At the AM05 level, tetragonal lanthanum vanadate (space group I41/amd) (+2% biaxial strain parallel to (100)) shows a computed Eg (direct) of 2.963 eV. According to r2SCAN meta-GGA, hafnium germanate (space group Cmmm) (-2.4% biaxial strain in (010), no Poisson relaxation) has a computed Eg (direct) of 2.562 eV. At the WC level, Li2TaNbO6 (space group R3) (-4.5% uniaxial strain along [11-20]) shows a computed Eg (direct) of 3.191 eV. According to GFN1-xTB (tight binding), alpha-Si3N4 (space group P31c) (+2.4% biaxial strain in the (0001) plane, other dimensions held) has a computed Eg (direct) of 4.471 eV. In experiments on unstrained Si3N4 (P31c), the optical gap is 5.6 eV (powder, diffuse reflectance edge). At the DFT (PBEsol) level, TiWO5 (space group Pmn21) shows a computed Eg (direct) of 1.468 eV. At the r2SCAN meta-GGA level, cubic CsO4Cl (space group F-43m) (+1% uniaxial strain along [110], other dimensions held) shows a computed Eg (direct) of 6.305 eV. At the HSE03 level, SbScSe2Te (space group R3m) shows a computed Eg (direct) of 0.680 eV. At the GLLB-SC level, a two-dimensional structure of Ga2TeSe shows a computed Eg (direct) of 2.167 eV. According to HSE06@PBE, cesium tetrafluoroaluminate (space group I-4m2) has a computed Eg (direct) of 9.011 eV. At the DFT (PBE) level, BaSrZr2O6 (space group Amm2) (-0.5% biaxial strain in the (001) plane) shows a computed Eg (direct) of 3.487 eV. At the mBJ level, Sc3TaO7 (space group Cmmm) shows a computed Eg (direct) of 4.151 eV. According to HSE06 hybrid DFT, silver thiophosphate (space group Pmn21) has a computed Eg (direct) of 2.273 eV. When it is measured, the band gap is 2.43 eV (powder, diffuse reflectance). At the HSE06@PBE level, HgZnS2 (space group Cm) (+3% uniaxial deformation along [010], cell otherwise fixed) shows a computed Eg (direct) of 1.444 eV. At the HSE06@PBE level, InGaN2 (space group Cm) (ε_[001] = -3%, uniaxial) shows a computed Eg (direct) of 1.539 eV. Experimentally, In0.5Ga0.5N (alloy, wurtzite, P63mc) has a band gap of 1.75 eV (film, 295 K, optical absorption). At the r2SCAN meta-GGA level, CsBi (space group P21/c) (shear strain of +6.75% between the [001] and [010] directions) shows a computed Eg (direct) of 0.501 eV. At the DFT (PBE) level, GeSi2N4 (space group P21/m) shows a computed Eg (direct) of 3.620 eV.